Calculated properties

## CoSb2O6 (space group P42/mnm)
HSE06+D3 results
remark: D3 may have made this false
spin moment at the Co site: 2.62 μB
experiment: ordered moment 3.3 μB (for Co, give or take 0.2, extrapolated to 0 K, by neutron diffraction)